Computed values

## MnIr3 [P2/m]
r2SCAN+rVV10 results
atomic volume: 14 Å³/atom

## IrGe [R-3m]
r2SCAN+SOC results
atomic volume: 17 Å³/atom
experimental value: IrGe (Pnma): volume 15.37 Å³/atom (diffraction)

## Hg4ZnS5 [I-4m2], -0.5% uniaxial strain along [100]
Hartree-Fock results
atomic volume: 26 Å³/atom

## Sn2GeSi [R3m]
GGA-PBEsol results
atomic volume: 28 Å³/atom